{"compound": "PtAu", "space_group": "P-6m2", "method": "PBEsol", "polycrystalline longitudinal sound velocity [km s⁻¹]": 3.848, "transverse wave speed c_T in a polycrystalline solid [km s⁻¹]": 1.655, "Debye temperature derived from elastic moduli [K]": 221.0}
{"compound": "antifluorite dimagnesium stannide", "method": "WC", "polycrystalline longitudinal sound velocity [km s⁻¹]": 4.763, "transverse wave speed c_T in a polycrystalline solid [km s⁻¹]": 2.805, "Debye temperature derived from elastic moduli [K]": 314.4, "lab value": "Debye temperature 340 K (from elastic constants, from measured elastic constants)"}
{"compound": "HgInLi2", "space_group": "Fm-3m, cubic", "system": "at 2 GPa", "method": "PET-OMat-S (machine-learned potential)", "polycrystalline longitudinal sound velocity [km s⁻¹]": 3.098, "transverse wave speed c_T in a polycrystalline solid [km s⁻¹]": 1.745, "Debye temperature derived from elastic moduli [K]": 221.6}
{"compound": "PdIn", "space_group": "Pm-3m", "method": "MACE-MPA-0 (machine-learned potential)", "polycrystalline longitudinal sound velocity [km s⁻¹]": 3.636, "transverse wave speed c_T in a polycrystalline solid [km s⁻¹]": 1.516, "Debye temperature derived from elastic moduli [K]": 195.5}
{"compound": "B1 zinc monoxide", "method": "SevenNet-l3i5 (machine-learned potential)", "polycrystalline longitudinal sound velocity [km s⁻¹]": 6.165, "transverse wave speed c_T in a polycrystalline solid [km s⁻¹]": 3.011, "Debye temperature derived from elastic moduli [K]": 464.3, "lab value": "ZnO (P63mc): transverse speed of sound 2945 m/s (single crystal, thickness shear mode); ZnO (wurtzite, P63mc): Debye temperature 416 K (calorimetric, low-temperature limit); ZnO (zincite, P63mc): longitudinal speed of sound 6.4 km/s"}
{"compound": "cubic PbZrO3", "space_group": "Pm-3m", "method": "PBE", "polycrystalline longitudinal sound velocity [km s⁻¹]": 5.764, "transverse wave speed c_T in a polycrystalline solid [km s⁻¹]": 3.154, "Debye temperature derived from elastic moduli [K]": 427.9}
{"compound": "NbVNa2O6", "space_group": "Fm-3m, cubic", "method": "SevenNet-0 (machine-learned potential)", "polycrystalline longitudinal sound velocity [km s⁻¹]": 8.330, "transverse wave speed c_T in a polycrystalline solid [km s⁻¹]": 4.492, "Debye temperature derived from elastic moduli [K]": 656.1}
{"compound": "Heusler AlRu2Nb", "method": "PET-MAD-S 1.6 (machine-learned potential)", "polycrystalline longitudinal sound velocity [km s⁻¹]": 6.290, "transverse wave speed c_T in a polycrystalline solid [km s⁻¹]": 3.520, "Debye temperature derived from elastic moduli [K]": 477.4}
{"compound": "GaMn3", "space_group": "Pm-3n, cubic", "method": "SevenNet-l3i5 (machine-learned potential)", "remark": "not the ground state", "polycrystalline longitudinal sound velocity [km s⁻¹]": 6.170, "transverse wave speed c_T in a polycrystalline solid [km s⁻¹]": 2.936, "Debye temperature derived from elastic moduli [K]": 432.7}
{"compound": "ZnY", "space_group": "Pm-3m, cubic", "system": "at the lattice parameters of YCu", "method": "PET-OMat-S (machine-learned potential)", "polycrystalline longitudinal sound velocity [km s⁻¹]": 4.642, "transverse wave speed c_T in a polycrystalline solid [km s⁻¹]": 2.503, "Debye temperature derived from elastic moduli [K]": 301.9, "lab value": "unstrained ZnY (Pm-3m): Debye temperature 306.8 K (single crystal, from elastic constants, single-crystal elastic constants)"}
{"compound": "calcium metaniobate", "space_group": "Fm-3m, cubic", "method": "SevenNet-0 (machine-learned potential)", "polycrystalline longitudinal sound velocity [km s⁻¹]": 8.585, "transverse wave speed c_T in a polycrystalline solid [km s⁻¹]": 4.670, "Debye temperature derived from elastic moduli [K]": 641.3}
{"compound": "cubic strontium hafnium oxide", "method": "PET-OMAD-S (machine-learned potential)", "polycrystalline longitudinal sound velocity [km s⁻¹]": 6.295, "transverse wave speed c_T in a polycrystalline solid [km s⁻¹]": 3.616, "Debye temperature derived from elastic moduli [K]": 499.1, "lab value": "SrHfO3 (orthorhombic perovskite, Pnma): longitudinal speed of sound 6118 m/s (ceramic, 298 K, 91% dense, ultrasonic pulse-echo), transverse speed of sound 3531 m/s (ceramic, 298 K, 91% dense, ultrasonic pulse-echo), Debye temperature 490 K (ceramic, from elastic constants, 91% dense, ultrasonic pulse-echo)"}
{"compound": "antifluorite dilithium oxide", "method": "PET-OMAD-S+D3(BJ) (machine-learned potential)", "polycrystalline longitudinal sound velocity [km s⁻¹]": 9.540, "transverse wave speed c_T in a polycrystalline solid [km s⁻¹]": 6.020, "Debye temperature derived from elastic moduli [K]": 1005}
{"compound": "tetrataenite (FeNi)", "method": "PBEsol", "polycrystalline longitudinal sound velocity [km s⁻¹]": 6.213, "transverse wave speed c_T in a polycrystalline solid [km s⁻¹]": 3.405, "Debye temperature derived from elastic moduli [K]": 511.6, "lab value": "FeNi (alloy, Fm-3m): Debye temperature 419 K (from elastic constants, from low-temperature single-crystal elastic constants)"}
{"compound": "CsNaGeH6", "space_group": "F-43m, cubic", "method": "PET-MAD-S 1.6 (machine-learned potential)", "polycrystalline longitudinal sound velocity [km s⁻¹]": 3.095, "transverse wave speed c_T in a polycrystalline solid [km s⁻¹]": 1.238, "Debye temperature derived from elastic moduli [K]": 165.2}
{"compound": "rock salt stannous sulfide", "method": "LDA", "polycrystalline longitudinal sound velocity [km s⁻¹]": 4.557, "transverse wave speed c_T in a polycrystalline solid [km s⁻¹]": 2.519, "Debye temperature derived from elastic moduli [K]": 293.2, "lab value": "SnS (Pnma): longitudinal speed of sound 3715 m/s (ultrasonic pulse echo), transverse speed of sound 1701 m/s (ultrasonic pulse echo), Debye temperature 198 K (from elastic constants, ultrasonic pulse echo)"}